Calculated properties

formula	space group	case	experiment	functional	remark	result
Mo<sub>3</sub>TiSe<sub>6</sub>Te<sub>2</sub>	Imm2, #44	biaxial ε<sub>∥</sub> = +2.25%, (010) plane	-	r2SCAN+D3(BJ)	-	calculated band gap 0.0 eV
Co	Fm-3m	-1% uniaxial strain along [001]	Co (cubic close-packed (fcc), nanocrystalline, Fm-3m): ordered moment 1.8 μB (film, 21.6 nm, for Co, 300 K, SQUID magnetometry)	GGA-PBEsol	-	density of states within about 0.2 eV of the Fermi level 1.127 states/eV per atom; mean Fermi velocity 3.781 10⁵ m/s; spin polarisation near the Fermi level -73.74 %; largest spin moment on one atom 1.696 μB; energy relative to the unstrained cell 0.598 meV/atom; uniaxial stress, positive in tension -1.709 GPa
ordered In<sub>0.25</sub>Al<sub>0.75</sub>P<sub>0.75</sub>Sb<sub>0.25</sub>	Pmm2, #25	under uniaxial strain of -1% in the [001] direction	-	rSCAN	-	hole mass (harmonic mean over directions) 0.288 m_e; energy relative to the unstrained cell 0.577 meV/atom; uniaxial stress, positive in tension -0.746 GPa
Sn<sub>3</sub>PbMg<sub>4</sub>Ba<sub>2</sub>	P-4m2, #115	-	-	PET-OMat-S (machine-learned potential)	-	shear modulus (Hill average) 18.28 GPa; Young's modulus (Hill average) 46.75 GPa; elastic constant C11 60.97 GPa; elastic constant C12 20.79 GPa; elastic constant C13 22.31 GPa; elastic constant C33 64.43 GPa
Ni<sub>3</sub>Pd<sub>2</sub>Mn<sub>2</sub>	C2/m, #12	-	-	PET-OMat-S (machine-learned potential)	-	lowest optical phonon at the zone centre (negative if imaginary) 112.2 cm⁻¹
PtIrSr<sub>2</sub>O<sub>6</sub>	P-3m1, #164	-	-	GGA-PBEsol	-	energy of formation -1.5 eV/atom
BiInSb<sub>2</sub>S<sub>3</sub>Te<sub>3</sub>	Cm, #8	Cm ordering, 100% unlike pairs	-	vdW-DF-C09	doubtful: it includes the strain energy of another functional's geometry	energy of formation -0.3 eV/atom
Ni<sub>7</sub>Nb	Fm-3m, #225	-	-	PET-OMat-S (machine-learned potential)	-	longitudinal speed of sound in a polycrystal 5.787 km/s; transverse speed of sound in a polycrystal 2.975 km/s; elastic Debye temperature 438.0 K
NiPdSn2	P21/m	-	-	GGA-PBEsol	-	lowest optical phonon at the zone centre (negative if imaginary) 57.73 cm⁻¹
CoLaSiP	P4/nmm, #129	-	-	HSE06 hybrid DFT	-	energy of formation -0.9 eV/atom
InGa7Te2Se6	P3m1	at 6 GPa	-	r2SCAN50	-	calculated smallest direct gap 3.321 eV
LiSr2AgP2	P-6m2	-	-	AM05	without LO-TO splitting	top optical phonon 407 cm-1
HoSCl	Pmmn	at 2 GPa	-	DFT-LDA	-	net moment 1.3 μB/atom
SnMn<sub>3</sub>	Pm-3n, #223	-	-	WC	not the ground state	net moment 2.6 μB/atom
SnMo2Se8	P-3m1	-	-	rVV10	-	volume 30 Å³/atom
BiNaBaTe<sub>3</sub>	P2<sub>1</sub>/m, #11	-	-	GGA-PBEsol	doubtful: the gap is so narrow that the bands may be inverted	mean electron mass 0.16 m_e